DFT results

Calculations on trigonal ordered AlP$_{0.5}$Sb$_{0.5}$ (space group P3m1) with PET-OMAD-S (machine-learned potential) yield a G$_{H}$ of 30.28 GPa, a Hill Young's modulus E$_{H}$ of 78.24 GPa, a C$_{11}$ of 102.6 GPa, a C$_{12}$ of 44.73 GPa, a C$_{13}$ of 35.86 GPa and a C$_{33}$ of 126.5 GPa. Calculations on monoclinic Ag$_{2}$CuSn (space group P2$_{1}$/m) (+4.5% (100) biaxial strain) with revPBE+SOC yield a N(E$_{F}$) of 0.260 states/eV per atom. With HSE06@PBE, we obtain for WSSe (space group P-6m2) (-2.4% biaxial strain in the (0001) plane) a calculated direct band gap of 2.289 eV. In the lab, WSSe (alloy, P63/mmc) shows an optical gap of 1.77 eV (1 layer, micro-photoluminescence peak). With rVV10, we obtain for tetragonal CdSnS$_{2}$ (space group P4mm) a formation enthalpy of -0.39 eV per atom. Calculations on alpha-La (P63/mmc symmetry prior to optimization) with r2SCAN (remark: doubtful) yield a ⟨v$_{F}$⟩ of 2.547 10⁵ m/s. Calculations on HfZrSi2O8 (space group I-4m2) (at 20 GPa) with PBE yield a volume of 10.3 Å3/atom. Calculations on cubic SrF2 (space group Fm-3m) (+1% biaxial strain in the (110) plane, other dimensions held) with r2SCAN (remark: without LO-TO splitting) yield a highest optical phonon frequency at Γ of 285 cm-1. Measurements on unstrained SrF2 (fluorite, Fm-3m) find a highest zone-centre phonon of 383 cm⁻¹ (300 K). Calculations on cubic Y$_{4}$Sb$_{2}$Te$_{3}$ (space group P-43m) (under 4 GPa) with LDA yield a calculated energy gap of 0.00 eV. Calculations on monoclinic Bi$_{4}$O$_{4}$SeTe (space group C2/m) (+1.5% uniaxial deformation along [001]) with PBE yield a volume of 20.1 Å3/atom. Calculations on orthorhombic AlMo (space group Cmmm) with MACE-MPA-0 (machine-learned potential) yield a formation enthalpy of -0.12 eV per atom. With GFN1-xTB (tight binding), we obtain for HfTi3O8 (space group C2/m) (+1.5% shear strain between [100] and [010]) a calculated energy gap of 1.41 eV. Calculations on Ca2SnO4 (space group Pbam) (on the lattice of Ca2PbO4) with SCAN yield a calculated energy gap of 3.00 eV. In the lab, unstrained Ca2SnO4 (Pbam) shows a band gap of 5.05 eV. With PET-OMat-S (machine-learned potential), we obtain for cubic LiRhAl$_{2}$ (space group Fm-3m) a lowest zone-centre optic mode frequency (negative when imaginary) of 200.3 cm-1. Calculations on a sheet of CdBr2 with HSE06 yield a calculated energy gap of 4.46 eV. Calculations on monoclinic ordered In$_{0.5}$Ga$_{0.5}$Se (space group Pm) with PET-MAD-S 1.6+D3(BJ) (machine-learned potential) yield a formation enthalpy of -0.67 eV per atom. With SevenNet-0+D3(BJ) (machine-learned potential), we obtain for W3MoS8 (space group P-6m2) (+2.25% shear strain between [1-100] and [0001]) an E(ε) − E(0) of 0.405 meV atom⁻¹ and a shear stress of 0.320 GPa. With rSCAN, we obtain for trigonal ordered Ge$_{0.75}$Si$_{1.25}$C (space group P3m1) a DOS within ~0.4 eV of E$_{F}$ of 0.196 states/eV per atom. With r2SCAN+D3(BJ), we obtain for hexagonal TiSSe (space group P6$_{3}$mc) (remark: doubtful) a DOS within ~0.2 eV of E$_{F}$ of 0.137 states/eV per atom. Calculations on rhombohedral RuIr (space group R-3m) with SCAN yield a volume of 13.4 Å3/atom. Calculations on hexagonal ZnTiO$_{3}$ (+2.4% uniaxial deformation along [11-20]) with PET-MAD-S 1.6 (machine-learned potential) yield a volume of 10.4 Å3/atom. Calculations on hexagonal SiC (space group P6$_{3}$/mmc) with TPSS (remark: doubtful: it includes the strain energy of another functional's geometry) yield a formation enthalpy of 0.38 eV per atom. When SiC (cubic, F-43m) is measured, the formation enthalpy is -66.9 kJ/mol (298 K). With PBE, we obtain for cubic BaSrTi$_{2}$O$_{6}$ (space group Fm-3m) (-0.8% uniaxial deformation along [001]) an E(ε) − E(0) of 0.658 meV atom⁻¹ and a uniaxial normal stress (compression negative) of -2.030 GPa. Calculations on tetragonal perovskite BaTiO$_{3}$ with PBEsol (remark: doubtful) yield a n$_{e}$ − n$_{o}$ of -0.134. When BaTiO3 (P4mm) is measured, the size of the birefringence is 0.055 (tetragonal, single crystal, at 589 nm, 298 K). Calculations on a sheet of TiS2 with PBEsol yield a lowest zone-centre optic mode frequency (negative when imaginary) of 159.8 cm-1. Calculations on rhombohedral NaBiO$_{3}$ (space group R3c) (R3c symmetry prior to optimization) with GW (G0W0@PBEsol) yield a calculated direct band gap of 1.241 eV. Calculations on Sc3GaN4 (space group P4/mmm) with PBE (remark: without LO-TO splitting) yield a highest optical phonon frequency at Γ of 659 cm-1. With PBEsol, we obtain for marcasite FeS2 (space group Pnnm) a calculated energy gap of 0.87 eV. With PBE, we obtain for Li2GaAlO4 (space group C2221) (-2% biaxial strain in the (001) plane) a length of lattice vector a of 7.308 Å, a b lattice parameter of 7.377 Å, a cell parameter along the c axis of 6.474 Å, a D$_{calc}$ of 3.322 g/cc, a nearest-neighbor distance averaged over all atoms of 1.828 Å and a shortest Li nearest-neighbour distance of 1.942 Å. With r2SCAN, we obtain for monoclinic ordered Sn$_{0.5}$Si$_{0.5}$O$_{2}$ (space group P2$_{1}$/c) (under biaxial strain of +2.4% in the (001) plane, other dimensions fixed) a hole effective mass (harmonic mean over directions) of 1.515 m_e, an E(ε) − E(0) of 16.97 meV atom⁻¹ and a mean in-plane stress σ$_{∥}$ (positive = tensile) of 11.47 GPa. Calculations on rhombohedral ScBi$_{2}$FeO$_{6}$ (space group R3) (+6.75% shear deformation between [11-20] and [0001]) with LDA+U (remark: not the ground state) yield a magnetization M of 0.50 μ_B/atom. Calculations on Ta3NbO10 (space group Amm2) (+1.5% uniaxial strain along [100]) with PBEsol yield a length of lattice vector a of 7.250 Å, a b lattice parameter of 7.157 Å, a cell parameter along the c axis of 9.410 Å, a D$_{calc}$ of 5.412 g/cc, a nearest-neighbor distance averaged over all atoms of 1.869 Å and a shortest Nb nearest-neighbour distance of 1.854 Å. With MACE-MPA-0 (machine-learned potential), we obtain for hexagonal SnSe (space group P6$_{3}$/mmc) a volume of 28.0 Å3/atom. Experimentally, SnSe (Fm-3m) has a volume of 27.27 Å³/atom (diffraction).